[r²SCAN] VAlO4 in No. 63, (110) face, d_slab = 9.1 Å: ionization energy = 8.06 eV
[PBEsol+DMFT] NiCoAs in No. 62, neutral As monovacancy (V_{As}), 24 atoms/cell: largest lasting moment of a d shell in the paramagnet = 0.829 μB, largest instantaneous moment of a d shell = 1.569 μB
[HSE06] Na2H4BO4Cl in No. 129: lattice constant a = 7.279 Å, lattice constant c = 4.818 Å, density = 2.085 g/cm³, mean distance to the nearest neighbour = 1.368 Å, mean distance from B to its 4 nearest neighbours = 1.479 Å; vs experiment: a = 7.26, c = 4.847 Å (diffraction), density 2.08 g/cm³ (teepleite)
[BEEF-vdW] Ni5PdFe4 in No. 47: net magnetic moment = 1.44 μB/atom
[PBEsol] Ga2Se3S2 in No. 8: volume = 22.5 Å³/atom
[DD-RSH-CAM] ScSrPO in No. 26: computed widest gap near the Fermi level = 2.709 eV, computed gap between filled and empty levels = 2.709 eV
[HSE06] WTaCN in No. 187, (11-20) face, d_slab = 7.3 Å: work function = 4.69 eV
[r2SCAN+D3(BJ)] Bi2Te3 in No. 62, free-standing 2D crystal, 1 monolayer: ionization energy = 5.42 eV; vs experiment: Bi2Te3 (R-3m): ionisation energy 5.3 eV (photoemission threshold)
[HISS] AlCo2Si, (110)-oriented slab, thickness t ≈ 8 Å (ordered-cell indices), In substitution at the outermost Al sites (remark: doubtful): spin polarisation near the Fermi level = 10.91 %
[HSE06] Pd6Ca8Sr in No. 148, neutral interstitial Sr (Sr_{i}), 30 atoms/cell: density of states within about 0.4 eV of the Fermi level = 0.372 states/eV per atom
[PBEsol] ZnMg4Se5 in No. 119, (100) face, d_slab = 8.3 Å: surface energy = 0.47 J/m2
[WC] CsKH2Br4 in I422: formation energy = -1.32 eV/atom
[r²SCAN] CaCu5-type Ni5Yb, Co on the Ni site (Co_{Ni}) (8-fold site), on 1 of 30 sublattice sites (remark: 4f moments left out): density of states within about 0.4 eV of the Fermi level = 0.994 states/eV per atom, spin polarisation near the Fermi level = -62.66 %, net spin moment of the cell = 15.96 μB, largest spin moment on one atom = 1.930 μB
[r²SCAN] Al4Ga3ZnBa2 in No. 115: lattice constant a = 4.512 Å, lattice constant c = 11.06 Å
[HISS] ZnPdRhFe in No. 216, (110) face, d_slab = 8.4 Å: net magnetic moment = 1.02 μB/atom
[HSE06] AlMoNbC in No. 186, Ti on the Mo site (Ti_{Mo}), on 1 of 8 sublattice sites: density of states within about 0.4 eV of the Fermi level = 0.316 states/eV per atom
[r²SCAN] Pt2CuAl6 in Immm: density of states within about 0.4 eV of the Fermi level = 0.379 states/eV per atom
[HSE06] Ba2V2O7 in P-1, Ti substituting for V (5-fold site), 1 in 8: lattice constant a = 7.141 Å, lattice constant b = 7.410 Å, lattice constant c = 7.628 Å, mean distance from the doped site to its 5 nearest neighbours = 1.894 Å, change in volume per atom = 0.554 %
[r2SCAN+D3(BJ)+SOC] LuLiSTe in No. 156: mean electron effective mass = 0.74 m_e
[HISS+SOC] Sr2YTaO6 in P21/c, (010) surface, 5.9 Å film: electron affinity = 1.42 eV
[r²SCAN] CoNi2Cu2Al5 in P4mm: lattice constant a = 2.884 Å, lattice constant c = 14.60 Å
[WC] AgLi2FrS2 in No. 12: mean electron effective mass = 0.45 m_e
[r2SCAN+SOC] Al3Pt12Ta in No. 123, neutral Pt on the Al site (Pt_{Al}) (site 2 of 2), relative to the pure elements, supercell of 32 atoms (remark: doubtful: it includes the strain energy of another functional's geometry): formation energy = 3.05 eV
[r²SCAN] In3AlZn4N4O4 in No. 1: density = 5.992 g/cm³, mean distance to the nearest neighbour = 1.971 Å, lattice constant a = 5.400 Å, lattice constant b = 5.792 Å, lattice constant c = 6.672 Å, mean distance from Al to its 4 nearest neighbours = 1.876 Å